Simulation summary

| Formula | Symmetry | Case | Method | Remark | Mean atomic volume [A^3/atom] | experiment |
|---|---|---|---|---|---|---|
| zinc silicon nitride (ZnSiN2) | P-6m2 | at 6 GPa | PBE+D3(BJ) | - | 11.0 | - |
| PtNiCu2Al4 | Pmmm | - | DFT (PBEsol) | - | 13.0 | - |
| O9Sr3Ti2Zr | P4/mmm | - | PBE+U | - | 13.2 | - |
| K4CoSi2O7 | P-1 | - | PBE+U | - | 17.7 | - |
| Cd2S2SeZn | Imm2 | - | vdW-DF-cx | - | 24.7 | - |
| Hf3Zr2S10 | P-3m1 | - | PBE+D3(BJ) | - | 21.7 | - |
| Co2Fe3Ni7 | Pmm2 | +3.6% biaxial strain in the (001) plane | DFT (PBEsol) | - | 10.9 | - |
| titanium nitride (TiN) | P63/mmc | - | DFT (PBEsol) | - | 9.6 | TiN (Fm-3m): volume = 9.51 Å³/atom (diffraction) |
| antimony (Sb) | P4/mmm | - | DFT (PBE) | - | 30.1 | Sb (R-3m): volume = 30.21 Å³/atom (299 K, diffraction) |
| GeO6Si2 | C2 | - | SevenNet-0 (machine-learned potential) | - | 13.7 | - |
| LaO6Sc2Y | I-42m | - | DFT (PBEsol) | - | 12.5 | - |
| MgO3Zn2 | P3m1 | +1.5% biaxial strain in the (0001) plane | PET-OMat-S (machine-learned potential) | - | 12.5 | - |
| Al2Co | P-3m1 | no spin | DFT (PBE) | - | 13.7 | - |
| zinc-blende InAs | F-43m | +2% biaxial strain in the (001) plane | DFT (PBE) | - | 29.9 | unstrained InAs (F-43m): volume = 27.79 Å³/atom (diffraction) |
| CoNiSi2 | Pmn21 | +1% biaxial strain in the (100) plane | DFT (PBE) | - | 12.0 | - |
| NbN | Fm-3m | - | AM05 | - | 10.7 | volume = 10.50 Å³/atom (diffraction) |
| GaIn2N3 | Cm | -1.5% biaxial strain in the (010) plane | DFT (PBEsol) | - | 13.8 | - |
| FeMn2Si | Fm-3m | - | DFT (LDA) | not the ground state | 10.3 | - |
| MoRu3 | P63/mmc | - | DFT (r2SCAN) | - | 14.0 | - |
| GeO8Zr3 | Immm | +2% uniaxial strain along [010] | PET-MAD-S 1.6 (machine-learned potential) | - | 12.1 | unstrained GeO8Zr3 (I-42m): volume = 10.91 Å³/atom (diffraction) |
| ScTaSb2Cl2 | P2/m | - | PBE+D3(BJ) | - | 23.0 | - |
| aluminum nitride (AlN) | - | - | DFT (r2SCAN) | - | 10.4 | volume = 10.43 Å³/atom (diffraction) |
| MoTl6 | Fm-3m | - | DFT (PBEsol) | - | 25.9 | - |
| MgZnO2 | Pmn21 | +1% uniaxial strain along [010] | rigid-ion Morse (force field) | - | 12.4 | - |